First-principles data

formula & space group & case & theory & average volume per atom [Å^3/atom] & experiment \\
\hline
C14H14B2N2O12Pt & P-1 & at 4.5 GPa & r²SCAN+D3(BJ) & 8.3 & C14H14B2N2O12Pt (P-1) at ambient pressure: volume 9.90 Å³/atom (173 K, diffraction) \\
PtS2 & P21/c & - & rev-vdW-DF2 & 19.4 & PtS2 (P-3m1): volume 18.26 Å³/atom (diffraction) \\
C7H5P & Pc & -0.5% uniaxial strain along [010] & rVV10 & 11.8 & - \\
NbTiMoS6 (niobium titanium molybdenum sulfide) & P3m1, #156 & - & rVV10 & 19.3 & - \\
IrSi & Pmmn & - & MS-B86bl & 13.4 & IrSi (Pnma): volume 13.99 Å³/atom (diffraction) \\
Zn3STe2 & P3m1, #156 & uniaxially strained by +1% along [1-100] & PBEsol & 25.1 & - \\
C20H18F2N2O4 & P-1, #2 & - & rVV10 & 8.7 & - \\
ordered Hf0.75Zr0.25S2 & Pmmm, #47 & - & MACE-MPA-0 (machine-learned potential) & 20.1 & - \\
C6H4BClF3NO2 & C2/c, #15 & - & rVV10 & 11.5 & volume 12.17 Å³/atom (120 K, diffraction) \\
VHf2Se6 (vanadium hafnium selenide) & P-31m, #162 & - & BEEF-vdW & 25.8 & - \\
L12 Ni3Fe & Pm-3m & - & rMS-RPBEl & 10.8 & volume 11.14 Å³/atom (diffraction) \\
Cu5Zn4In intermetallic & P4/mmm, #123 & uniaxially strained by -1.6% along [110] & r²SCAN & 13.2 & - \\
BaMg2AgSi (barium magnesium silver silicide) & I4mm, #107 & (001)-plane biaxial strain: +1% & PBEsol & 24.6 & - \\
W & Fd-3m & +0.75% biaxial strain in the (001) plane & vdW-DF3-opt2 & 16.6 & unstrained W (Im-3m): volume 15.85 Å³/atom (298 K, diffraction) \\
Ru2NiPdSi2 (ruthenium nickel palladium silicide) & P4/mmm, #123 & - & r²SCAN & 12.7 & - \\
AlB4NP4 & R3m & at 20 GPa & PET-OMat-S (machine-learned potential) & 10.5 & - \\
CoPt4 intermetallic & I4/mmm, #139 & - & EAM (force field) & 14.2 & - \\
zirconium molybdate & C2/m, #12 & uniaxially strained by +1.6% along [001] & r²SCAN+D3(BJ) & 14.7 & unstrained ZrMo2O8 (C2/c): volume 13.00 Å³/atom (diffraction) \\
thiourea (CH4N2S) & Pnma, #62 & P = 4.5 GPa & r²SCAN+D4 & 8.6 & CH4N2S (Pnma) at ambient pressure: volume 11.27 Å³/atom (diffraction) \\
C8H14O6Se2 & P-1, #2 & - & rVV10 & 9.3 & - \\
TlTaF8 (thallium tantalum fluoride) & Amm2, #38 & - & PET-MAD-S 1.6 (machine-learned potential) & 13.5 & - \\
Y3Ni4Sn4 & Immm & - & HSE06 & 19.6 & - \\
IrPtGeSi & Pm, #6 & (010)-plane biaxial strain: +1.5% & r²SCAN & 15.5 & - \\
ordered Mg0.25Zn0.75S0.5Se0.5 & R3m, #160 & - & MACE-MPA-0 (machine-learned potential) & 22.8 & - \\